With HSEsol, we obtain for Ga2O3 [R3m] a calculated direct gap Eg,dir of 3.622 eV. In the lab, Ga2O3 (β, C2/m) shows a smallest direct gap of 4.9 eV (ARPES). Calculations on NiO [R-3m] with DFT-HSE06 yield a maximum local spin moment of 1.666 μB. Measurements on it find an ordered moment of 2 μB (rhombohedral, for Ni, neutron diffraction). With DFT-PBE, we obtain for TiCrC2 [R-3m] (uniaxially strained by +1% along [11-20]) (remark: doubtful) a cell parameter along the c axis of 14.53 Å, a ρ of 5.563 g/cm^3, a nearest-neighbor distance averaged over all atoms of 2.073 Å, a minimum first-shell distance around Cr of 2.055 Å, a maximum distance from Cr to its first-shell neighbors of 2.068 Å and a mean lateral strain ε_lat of -0.231 %. With DFT (LDA), we obtain for BP [Fmm2] a mean atomic volume of 16.0 Å^3/atom. When BP (F-43m) is measured, the volume is 11.68 Å³/atom (diffraction).